DFT results

TaSe2 in P-6m2, #187, sheet, 4 layers by LDA (remark: doubtful: the cells may differ in a second way, such as a distortion that only some of them made, so their differences needn't come from the stated change) => workfunction 5.83 eV [lab value: TaSe2 (P63/mmc): work function = 5.5 eV (film, 4 layers, in-situ ultraviolet photoemission)]